crystal	symmetry	system	expt.	method	remark	magnetic moment per atom [μB/atom]
monoclinic CrFe2I6	C2/m	-	-	DFT-r2SCAN	-	1.30
tetragonal MoCuAl2	P4/mmm	-	-	TM	-	0.12
tetragonal RuPdNi2	P4/mmm	fixed MnPdNi2 cell	-	DFT-r2SCAN	-	1.06
tetragonal CoCu8	I4/mmm	fixed CoNi8 cell	-	r2SCAN+rVV10	-	0.19
hexagonal Mn2GaC	P6_3/mmc	fixed Mo2GaC cell	-	DFT-PBEsol	-	1.13
hexagonal Fe3Cu	P6_3/mmc	-	-	DFT-r2SCAN	-	2.10
monoclinic VAu5	P2/m	+0.75% (001) biaxial strain	-	HSEsol	-	0.00
cubic FeCo2Ga	Fm-3m	-	net moment 1.26 μB/atom	r2SCAN+SOC	-	1.29
cubic NiPd2Zn	Fm-3m	-	-	r2SCAN+SOC	-	0.21
cubic TiCu3	Pm-3m	fixed TiPd3 cell	-	MS1	-	0.45
VBr2	P-3m1	-	-	HSE06+D3(BJ)	-	1.00
triclinic TiAgF6	P-1	ε_biax = +1.5% in the (001) plane, all other strains zero	-	DFT-HSE06	-	0.12
rhombohedral LiFeF6	R-3	-	-	DFT (LDA)	-	0.38
orthorhombic Mo2AlNi	Cmmm	-	-	DFT-r2SCAN	-	0.11
cubic Ba2RuBO6	Fm-3m	-	-	DFT-PBEsol	not the ground state	0.21
paramontroseite VO2	Pnma	+1.8% shear strain between [001] and [100]	-	HISS	-	0.33
orthorhombic Ca2Fe4B4ON	Cmmm	-	-	DFT-HSE06	-	0.73
orthorhombic MnCoPtNi	Pmmm	-	-	DFT-r2SCAN	-	1.72
cubic CrIr3	Pm-3m	-	-	LAK	-	0.33
rhombohedral GdNiO3	R-3c	-	GdNiO3 (Pnma): saturation moment per atom 1.5 μB (powder, in a saturating field, 2 K, magnetization to 14 T)	DFT-HSE06	-	1.60
tetragonal ErSF	P4/nmm	-	-	WC	not the ground state	0.99
VCu3	Pm-3m	on the lattice of VIr3	-	DFT (LDA)	-	0.74
monoclinic BaSr2NiO4	C2/c	-	-	revM11	-	0.25
cubic PbFeO3	Pm-3m	-	-	DFT (LDA)	-	0.68